* GaSeF (R3m), at 6 GPa: rVV10 calculated E_gap 2.3 eV
* rhombohedral Sn2GePb7 (R3m, no. 160): WC calculated E_gap 0.0 eV
* CaTiN2 (I-42d), on the lattice of CaSnN2: HSE06 calculated E_gap 3.4 eV
* monoclinic BaSe2 (C2/c, no. 15): DD-r2SCANH+SOC calculated E_gap 2.0 eV
* CaMgAsCl (R-3m): HSE06+D3 calculated E_gap 2.7 eV
* tetragonal ordered TiSi0.5Ge0.5Te (P-4m2, no. 115): PBEsol calculated E_gap 0.0 eV
* rhombohedral CuInS2 (R3m, no. 160): B3PW91 calculated E_gap 0.3 eV; vs measured: CuInS2 (chalcopyrite, I-42d): band gap 1.53 eV (300 K)
* trigonal HfZrTiN3 (P3m1, no. 156): r2SCAN calculated E_gap 0.0 eV
* tetragonal RuRh2Pt (I-4m2, no. 119): LDA calculated E_gap 0.0 eV
* tetragonal Hf2TiN3 (I4/mmm, no. 139): HSE06 calculated E_gap 0.0 eV
* tetragonal B2NAs (P-4m2, no. 115), +1.6% uniaxial strain along [001]: LDA calculated E_gap 0.0 eV
* ceria (CeO2) (Fm-3m), +2.4% uniaxial strain along [110], other dimensions held: LDA calculated E_gap 1.8 eV; vs measured: unstrained CeO2 (fluorite, Fm-3m): band gap 3.25 eV (powder, diffuse reflectance)